Relaxed structures from a DFT study of Na on Al's site in AlSb (F-43m)

They can include metastable forms and reference structures, such as a clean host or a free molecule. Learned potentials proposed many of the starting structures, and made any amorphous part.

A periodic cell (Al26NaSb27, charge +2), relaxed in DD-RSH-CAM:
54
Lattice="9.2372 0 -9.2372 0 9.2372 -9.2372 9.2372 9.2372 0" pbc="T T T"
Al 12.209 12.21 -18.428
Sb 10.474 10.499 -17.251
Sb 13.816 13.818 -16.986
Sb 16.891 16.867 -16.782
Al 12.143 9.269 -15.591
Al 9.286 12.172 -15.555
Sb 13.72 10.773 -14.046
Sb 10.762 13.782 -14.017
Sb 16.922 13.878 -13.907
Sb 13.898 16.923 -13.917
Sb 10.829 7.732 -13.829
Sb 7.752 10.832 -13.813
Al 15.226 9.327 -12.406
Al 12.268 12.291 -12.424
Al 9.297 15.273 -12.372
Al 9.246 3.202 -12.272
Al 6.247 6.242 -12.346
Al 12.335 6.192 -12.261
Al 3.204 9.229 -12.266
Al 9.271 9.256 -12.308
Al 6.194 12.329 -12.245
Sb 16.392 11.312 -11.05
Sb 13.881 13.848 -10.95
Sb 11.274 16.425 -10.979
Sb 7.741 7.735 -10.755
Sb 10.803 10.807 -10.777
Sb 10.8 4.658 -10.703
Sb 13.863 7.754 -10.737
Sb 4.659 10.78 -10.696
Sb 7.748 13.864 -10.725
Al 9.25 6.207 -9.201
Al 15.408 6.181 -9.239
Al 6.209 9.236 -9.195
Al 12.314 9.284 -9.213
Al 9.274 12.308 -9.207
Al 6.062 3.253 -8.977
Al 3.25 6.037 -8.978
Sb 10.784 7.749 -7.668
Sb 7.739 10.781 -7.66
Sb 7.742 4.716 -7.587
Sb 4.72 7.713 -7.597
Sb 13.804 10.8 -7.606
Sb 10.816 13.766 -7.597
Al 12.332 6.16 -6.211
Al 6.145 12.33 -6.204
Al 6.218 0.11 -6.124
Al 0.108 6.185 -6.128
Al 9.264 9.264 -6.099
Al 3.081 3.049 -5.966
Al 6.208 6.198 -5.988
Sb 4.645 4.631 -4.512
Sb 7.758 7.777 -4.479
Sb 10.748 10.733 -4.448
Na 8.851 8.911 -0.966

A periodic cell (Al26NaSb27, charge +1, net moment 1 μB), relaxed in DD-RSH-CAM:
54
Lattice="9.2372 0 -9.2372 0 9.2372 -9.2372 9.2372 9.2372 0" pbc="T T T"
Sb 10.589 10.599 -17.121
Sb 13.776 13.76 -16.942
Sb 16.432 16.706 -16.436
Al 12.245 9.341 -15.466
Al 15.375 12.316 -15.373
Al 9.212 6.182 -15.253
Sb 13.852 10.75 -13.858
Sb 10.768 13.761 -13.938
Sb 13.857 16.811 -13.855
Sb 10.788 7.774 -13.837
Sb 7.718 10.881 -13.776
Sb 16.942 13.769 -13.779
Al 6.221 6.126 -12.252
Al 12.301 6.206 -12.297
Al 9.236 9.272 -12.287
Al 15.45 9.327 -12.261
Al 12.336 12.316 -12.338
Al 9.244 3.01 -12.211
Sb 11.274 16.704 -11.281
Sb 10.788 4.627 -10.771
Sb 7.72 7.722 -10.753
Sb 13.84 7.768 -10.78
Sb 10.768 10.84 -10.766
Sb 4.702 10.883 -10.75
Sb 13.93 13.77 -10.77
Sb 7.749 14.019 -10.725
Sb 17.082 10.647 -10.629
Al 3.218 6.184 -9.257
Na 9.213 17.451 -9.263
Al 6.262 3.012 -9.227
Al 12.199 2.987 -9.217
Al 9.24 6.143 -9.234
Al 15.254 6.167 -9.21
Al 6.19 9.272 -9.233
Al 12.29 9.273 -9.235
Al 9.24 12.387 -9.233
Sb 7.704 4.627 -7.684
Sb 10.761 7.722 -7.713
Sb 4.639 7.774 -7.683
Sb 7.712 10.84 -7.702
Sb 13.775 10.881 -7.712
Sb 10.726 14.027 -7.746
Al 9.258 2.985 -6.274
Al 3.044 3.25 -6.191
Al 12.259 6.118 -6.216
Al 6.178 6.206 -6.17
Al 9.243 9.272 -6.181
Al 6.029 0.266 -6.025
Sb 10.767 10.878 -4.694
Sb 4.62 4.712 -4.616
Sb 7.696 7.768 -4.631
Al 3.217 0.265 -3.2
Al 9.267 6.164 -3.222
Al 6.194 3.245 -3.043

A periodic cell (Al26NaSb27), relaxed in DD-RSH-CAM:
54
Lattice="9.2372 0 -9.2372 0 9.2372 -9.2372 9.2372 9.2372 0" pbc="T T T"
Al 12.184 12.201 -18.42
Sb 10.578 10.538 -17.132
Sb 13.769 13.762 -16.957
Sb 16.446 16.75 -16.446
Al 12.249 9.353 -15.463
Al 9.289 12.197 -15.525
Al 15.367 12.329 -15.368
Al 9.182 6.19 -15.248
Sb 13.852 10.744 -13.86
Sb 10.754 13.76 -13.944
Sb 13.854 16.833 -13.853
Sb 10.789 7.77 -13.837
Sb 7.718 10.891 -13.776
Sb 16.955 13.763 -13.77
Al 6.211 6.118 -12.261
Al 12.285 6.198 -12.282
Al 9.236 9.274 -12.288
Al 15.457 9.356 -12.253
Al 12.342 12.328 -12.345
Al 18.424 12.208 -12.189
Sb 11.27 16.746 -11.269
Sb 10.772 4.592 -10.769
Sb 7.717 7.718 -10.756
Sb 13.841 7.769 -10.786
Sb 10.768 10.851 -10.767
Sb 13.94 13.761 -10.756
Sb 4.701 10.895 -10.746
Sb 7.748 14.047 -10.727
Sb 17.124 10.55 -10.589
Al 3.227 6.19 -9.288
Al 15.524 12.208 -9.287
Na 9.223 17.428 -9.255
Al 9.238 6.13 -9.234
Al 15.252 6.185 -9.185
Al 6.189 9.274 -9.232
Al 12.292 9.275 -9.236
Al 9.24 12.406 -9.233
Sb 7.705 4.59 -7.7
Sb 10.76 7.719 -7.715
Sb 4.639 7.769 -7.682
Sb 7.711 10.851 -7.7
Sb 13.777 10.898 -7.721
Sb 10.728 14.054 -7.745
Al 3.038 3.262 -6.197
Al 12.263 6.116 -6.21
Al 6.195 6.198 -6.186
Al 9.243 9.274 -6.178
Al 6.035 0.28 -6.038
Sb 10.759 10.896 -4.692
Sb 4.62 4.723 -4.616
Sb 7.69 7.77 -4.629
Al 3.204 0.283 -3.192
Al 9.293 6.184 -3.224
Al 6.199 3.257 -3.037

A periodic cell (Al26NaSb27, charge -1, net moment 1 μB), relaxed in DD-RSH-CAM:
54
Lattice="9.2372 0 -9.2372 0 9.2372 -9.2372 9.2372 9.2372 0" pbc="T T T"
Al 12.219 12.254 -18.417
Sb 10.636 10.646 -17.076
Sb 13.786 13.806 -16.946
Sb 16.635 16.733 -16.629
Al 12.257 9.351 -15.455
Al 9.295 12.252 -15.491
Al 15.371 12.337 -15.373
Al 9.216 6.149 -15.301
Sb 10.788 7.75 -13.86
Sb 13.85 10.759 -13.86
Sb 10.764 13.805 -13.924
Sb 13.854 16.945 -13.856
Sb 7.713 10.848 -13.839
Sb 16.942 13.813 -13.794
Al 6.17 6.165 -12.303
Al 12.302 6.204 -12.293
Al 9.236 9.268 -12.315
Al 15.447 9.355 -12.262
Al 12.336 12.337 -12.34
Al 18.419 12.272 -12.228
Sb 11.093 16.723 -11.081
Sb 10.777 4.622 -10.773
Sb 7.703 7.727 -10.77
Sb 13.867 7.753 -10.779
Sb 4.637 10.85 -10.758
Sb 10.779 10.821 -10.777
Sb 13.919 13.809 -10.768
Sb 7.716 13.94 -10.757
Sb 17.055 10.679 -10.656
Al 3.177 6.145 -9.251
Al 15.484 12.27 -9.287
Na 9.207 17.783 -9.278
Al 15.305 6.144 -9.21
Al 9.238 6.161 -9.236
Al 6.16 9.269 -9.236
Al 12.318 9.271 -9.232
Al 9.241 12.361 -9.232
Sb 7.703 4.622 -7.695
Sb 4.618 7.75 -7.683
Sb 10.771 7.728 -7.701
Sb 7.698 10.822 -7.692
Sb 13.844 10.85 -7.71
Sb 10.764 13.941 -7.708
Al 3.07 3.157 -6.166
Al 6.183 6.202 -6.168
Al 12.302 6.161 -6.17
Al 9.244 9.271 -6.153
Al 6.108 0.116 -6.104
Sb 4.621 4.687 -4.614
Sb 7.696 7.753 -4.604
Sb 10.764 10.852 -4.627
Al 9.264 6.144 -3.168
Al 3.134 0.12 -3.127
Al 6.173 3.157 -3.064

A periodic cell (Al26NaSb27, charge -2), relaxed in DD-RSH-CAM with forces of up to 0.11 eV/Å left:
54
Lattice="9.2372 0 -9.2372 0 9.2372 -9.2372 9.2372 9.2372 0" pbc="T T T"
Al 12.222 12.221 -18.416
Al 15.375 15.38 -18.383
Sb 10.594 10.628 -17.118
Sb 13.793 13.792 -16.969
Sb 16.818 16.829 -16.763
Al 12.211 9.323 -15.502
Al 9.296 12.223 -15.489
Al 6.144 9.212 -15.352
Al 15.366 12.31 -15.394
Al 12.313 15.358 -15.398
Al 18.445 15.383 -15.359
Sb 10.789 7.714 -13.875
Sb 13.801 10.739 -13.911
Sb 7.702 10.802 -13.861
Sb 10.74 13.796 -13.915
Sb 16.934 13.835 -13.856
Sb 13.845 16.926 -13.861
Al 9.215 3.105 -12.313
Al 12.329 6.201 -12.294
Al 3.118 9.213 -12.324
Al 9.236 9.238 -12.331
Al 15.392 9.33 -12.32
Al 6.189 12.345 -12.288
Al 12.317 12.311 -12.348
Al 9.329 15.386 -12.329
Al 15.392 15.379 -12.32
Sb 16.852 10.924 -10.859
Sb 10.937 16.842 -10.878
Sb 10.801 4.62 -10.774
Sb 7.698 7.699 -10.776
Sb 13.9 7.722 -10.754
Sb 4.616 10.803 -10.773
Sb 10.779 10.779 -10.773
Sb 13.854 13.836 -10.779
Sb 7.721 13.91 -10.752
Al 6.16 3.107 -9.26
Al 12.352 15.385 -9.269
Al 9.24 6.144 -9.236
Al 6.145 9.239 -9.238
Al 12.339 9.251 -9.221
Al 9.251 12.336 -9.225
Sb 7.701 4.621 -7.674
Sb 4.602 7.714 -7.686
Sb 10.78 7.702 -7.694
Sb 7.704 10.78 -7.696
Sb 13.883 10.797 -7.677
Sb 10.79 13.891 -7.686
Al 3.09 3.098 -6.147
Al 6.182 6.201 -6.145
Al 9.254 9.251 -6.135
Sb 4.637 4.651 -4.6
Sb 7.722 7.723 -4.573
Sb 10.798 10.797 -4.59
Na 8.904 8.878 -0.312

A periodic cell (Al26NaSb27, charge -1, net moment 1 μB), relaxed in DD-RSH-CAM with forces of up to 0.11 eV/Å left:
54
Lattice="9.2372 0 -9.2372 0 9.2372 -9.2372 9.2372 9.2372 0" pbc="T T T"
Al 12.232 12.248 -18.443
Sb 10.674 10.689 -17.032
Sb 13.785 13.794 -16.959
Sb 16.584 16.65 -16.586
Al 9.308 12.291 -15.475
Al 12.281 9.345 -15.45
Al 15.385 12.334 -15.388
Al 9.248 6.12 -15.295
Sb 10.792 7.751 -13.864
Sb 7.726 10.85 -13.852
Sb 13.865 10.769 -13.865
Sb 10.774 13.837 -13.909
Sb 13.865 16.95 -13.862
Sb 16.956 13.793 -13.788
Al 6.181 6.165 -12.315
Al 12.31 6.192 -12.312
Al 9.242 9.272 -12.318
Al 15.448 9.345 -12.278
Al 12.347 12.348 -12.347
Al 18.443 12.25 -12.234
Sb 10.961 16.836 -10.954
Sb 10.785 4.62 -10.785
Sb 7.712 7.725 -10.779
Sb 13.863 7.748 -10.793
Sb 4.634 10.825 -10.78
Sb 10.788 10.826 -10.786
Sb 13.912 13.837 -10.777
Sb 7.72 13.929 -10.779
Sb 17.028 10.695 -10.672
Al 6.238 3.061 -9.3
Al 15.295 6.118 -9.251
Al 3.148 6.17 -9.284
Al 9.246 6.161 -9.244
Al 6.162 9.263 -9.244
Al 12.321 9.27 -9.239
Al 9.241 12.36 -9.24
Na 9.125 17.905 -9.121
Sb 7.706 4.632 -7.699
Sb 4.615 7.742 -7.698
Sb 10.78 7.724 -7.709
Sb 7.706 10.81 -7.702
Sb 13.852 10.851 -7.726
Sb 10.779 13.931 -7.72
Al 3.073 3.143 -6.171
Al 6.182 6.209 -6.175
Al 12.317 6.165 -6.176
Al 9.248 9.263 -6.156
Al 6.114 0.126 -6.113
Sb 4.629 4.673 -4.628
Sb 7.702 7.743 -4.606
Sb 10.783 10.825 -4.63
Al 3.114 0.064 -3.11
Al 6.172 3.14 -3.073
Al 9.288 6.173 -3.14

A periodic cell (Al26NaSb27, net moment 2 μB), relaxed in DD-RSH-CAM:
54
Lattice="9.2372 0 -9.2372 0 9.2372 -9.2372 9.2372 9.2372 0" pbc="T T T"
Sb 10.651 10.691 -17.059
Sb 13.797 13.813 -16.938
Sb 16.616 16.663 -16.609
Al 12.26 9.351 -15.45
Al 15.383 12.336 -15.383
Al 9.274 6.136 -15.299
Sb 10.796 7.761 -13.853
Sb 13.848 10.783 -13.863
Sb 10.772 13.816 -13.915
Sb 13.857 16.937 -13.855
Sb 7.717 10.837 -13.843
Sb 16.934 13.829 -13.804
Al 6.176 6.179 -12.297
Al 12.316 6.205 -12.307
Al 9.236 9.268 -12.312
Al 15.429 9.339 -12.283
Al 12.327 12.336 -12.33
Al 9.232 3.068 -12.248
Sb 11.101 16.664 -11.095
Sb 10.789 4.652 -10.772
Sb 7.708 7.731 -10.767
Sb 13.861 7.757 -10.782
Sb 4.631 10.837 -10.755
Sb 10.783 10.813 -10.776
Sb 13.905 13.828 -10.777
Sb 7.71 13.898 -10.763
Sb 17.001 10.759 -10.711
Al 15.301 6.124 -9.26
Na 9.179 17.823 -9.295
Al 12.23 3.036 -9.206
Al 6.227 3.069 -9.239
Al 3.175 6.139 -9.197
Al 9.241 6.175 -9.232
Al 6.163 9.268 -9.238
Al 12.317 9.269 -9.228
Al 9.242 12.339 -9.232
Sb 7.704 4.652 -7.683
Sb 10.777 7.729 -7.697
Sb 4.622 7.762 -7.675
Sb 7.698 10.812 -7.69
Sb 13.849 10.834 -7.705
Sb 10.773 13.901 -7.702
Al 9.27 3.037 -6.243
Al 3.083 3.133 -6.153
Al 6.168 6.205 -6.156
Al 12.304 6.167 -6.17
Al 9.248 9.269 -6.156
Al 6.108 0.105 -6.096
Sb 4.622 4.674 -4.614
Sb 7.694 7.758 -4.612
Sb 10.77 10.833 -4.623
Al 9.216 6.123 -3.172
Al 3.141 0.104 -3.127
Al 6.161 3.132 -3.075

A periodic cell (Al26NaSb27, charge -2), relaxed in HSE06 with forces of up to 0.14 eV/Å left:
54
Lattice="9.2372 0 -9.2372 0 9.2372 -9.2372 9.2372 9.2372 0" pbc="T T T"
Al 12.274 12.277 -18.434
Al 15.373 15.378 -18.423
Sb 10.749 10.771 -16.963
Sb 13.819 13.819 -16.958
Sb 16.817 16.827 -16.828
Al 12.268 9.294 -15.443
Al 9.279 12.278 -15.437
Al 15.372 12.316 -15.388
Al 12.317 15.37 -15.393
Al 18.421 15.389 -15.392
Al 15.386 18.427 -15.388
Sb 10.766 7.701 -13.879
Sb 13.827 10.749 -13.884
Sb 7.688 10.78 -13.873
Sb 10.752 13.821 -13.89
Sb 16.944 13.839 -13.854
Sb 13.851 16.936 -13.86
Al 12.304 6.178 -12.309
Al 9.231 9.238 -12.331
Al 15.389 9.293 -12.321
Al 6.168 12.318 -12.306
Al 12.322 12.317 -12.338
Al 18.428 12.308 -12.312
Al 9.29 15.381 -12.335
Al 15.385 15.372 -12.327
Al 12.323 18.427 -12.325
Sb 16.847 10.867 -10.862
Sb 10.883 16.831 -10.891
Sb 10.774 4.608 -10.785
Sb 7.69 7.692 -10.784
Sb 13.872 7.702 -10.774
Sb 4.602 10.78 -10.786
Sb 10.777 10.78 -10.78
Sb 13.856 13.841 -10.767
Sb 7.7 13.882 -10.774
Al 15.398 12.311 -9.282
Al 12.32 15.39 -9.289
Al 9.234 6.145 -9.239
Al 6.144 9.238 -9.243
Al 12.329 9.24 -9.233
Al 9.237 12.33 -9.236
Sb 7.689 4.609 -7.699
Sb 4.597 7.702 -7.707
Sb 10.778 7.696 -7.696
Sb 7.695 10.78 -7.695
Sb 13.87 10.784 -7.69
Sb 10.775 13.879 -7.699
Al 3.075 3.085 -6.161
Al 6.166 6.179 -6.168
Al 9.241 9.24 -6.143
Sb 4.622 4.634 -4.615
Sb 7.7 7.704 -4.599
Sb 10.784 10.783 -4.603
Na 9.15 9.108 -0.082

A periodic cell (Al26NaSb27, charge -2), relaxed in r2SCAN+rVV10:
54
Lattice="9.2372 0 -9.2372 0 9.2372 -9.2372 9.2372 9.2372 0" pbc="T T T"
Al 12.271 12.273 -18.435
Al 15.379 15.382 -18.423
Sb 10.741 10.765 -16.97
Sb 13.819 13.819 -16.963
Sb 16.833 16.842 -16.842
Al 12.263 9.293 -15.448
Al 9.277 12.274 -15.44
Al 15.371 12.319 -15.385
Al 12.314 15.37 -15.397
Al 18.424 15.392 -15.396
Al 15.39 18.43 -15.394
Sb 10.769 7.699 -13.879
Sb 13.828 10.743 -13.883
Sb 7.686 10.782 -13.873
Sb 10.749 13.82 -13.89
Sb 16.95 13.839 -13.852
Sb 13.851 16.936 -13.868
Al 12.307 6.179 -12.306
Al 9.231 9.238 -12.334
Al 15.396 9.294 -12.315
Al 6.168 12.322 -12.305
Al 12.323 12.315 -12.337
Al 18.431 12.302 -12.308
Al 9.291 15.385 -12.33
Al 15.384 15.373 -12.328
Al 12.322 18.426 -12.324
Sb 10.868 16.848 -10.874
Sb 10.775 4.606 -10.785
Sb 7.687 7.696 -10.787
Sb 13.877 7.704 -10.772
Sb 4.601 10.78 -10.787
Sb 10.772 10.78 -10.781
Sb 16.867 10.849 -10.843
Sb 13.857 13.838 -10.762
Sb 7.702 13.885 -10.773
Al 15.403 12.305 -9.28
Al 12.317 15.394 -9.287
Al 9.23 6.144 -9.243
Al 6.142 9.238 -9.243
Al 12.326 9.239 -9.234
Al 9.236 12.33 -9.236
Sb 7.689 4.606 -7.697
Sb 4.596 7.7 -7.704
Sb 10.77 7.695 -7.698
Sb 7.687 10.783 -7.697
Sb 13.869 10.783 -7.69
Sb 10.776 13.879 -7.699
Al 3.075 3.086 -6.16
Al 6.168 6.18 -6.166
Al 9.236 9.244 -6.145
Sb 4.622 4.636 -4.614
Sb 7.702 7.705 -4.595
Sb 10.785 10.781 -4.603
Na 9.143 9.099 -0.086

A periodic cell (Al26NaSb27, charge -2), relaxed in DD-RSH-CAM:
54
Lattice="9.2372 0 -9.2372 0 9.2372 -9.2372 9.2372 9.2372 0" pbc="T T T"
Al 12.271 12.274 -18.435
Al 15.376 15.38 -18.423
Sb 10.743 10.766 -16.969
Sb 13.819 13.819 -16.961
Sb 16.832 16.843 -16.843
Al 12.265 9.293 -15.446
Al 9.277 12.275 -15.439
Al 15.372 12.317 -15.387
Al 12.318 15.369 -15.393
Al 18.422 15.391 -15.395
Al 15.388 18.428 -15.391
Sb 10.766 7.701 -13.88
Sb 13.828 10.746 -13.883
Sb 7.688 10.781 -13.873
Sb 10.749 13.821 -13.89
Sb 16.948 13.839 -13.854
Sb 13.851 16.939 -13.86
Al 12.305 6.179 -12.31
Al 9.23 9.237 -12.33
Al 15.392 9.293 -12.318
Al 6.168 12.32 -12.306
Al 12.324 12.317 -12.339
Al 18.429 12.305 -12.309
Al 9.289 15.383 -12.332
Al 15.384 15.371 -12.328
Al 12.321 18.428 -12.323
Sb 10.868 16.847 -10.876
Sb 10.774 4.608 -10.785
Sb 7.689 7.691 -10.785
Sb 13.875 7.703 -10.773
Sb 4.602 10.781 -10.786
Sb 10.778 10.781 -10.781
Sb 16.862 10.852 -10.847
Sb 13.857 13.841 -10.763
Sb 7.701 13.884 -10.773
Al 15.4 12.307 -9.281
Al 12.317 15.392 -9.288
Al 9.234 6.145 -9.239
Al 6.145 9.237 -9.243
Al 12.328 9.239 -9.234
Al 9.237 12.328 -9.236
Sb 7.689 4.609 -7.698
Sb 4.596 7.702 -7.706
Sb 10.779 7.696 -7.695
Sb 7.693 10.78 -7.695
Sb 13.87 10.783 -7.69
Sb 10.775 13.88 -7.7
Al 6.165 6.18 -6.167
Al 12.311 12.321 -6.162
Al 9.24 9.239 -6.144
Sb 4.621 4.634 -4.616
Sb 7.701 7.705 -4.597
Sb 10.783 10.782 -4.603
Na 9.143 9.101 -0.09
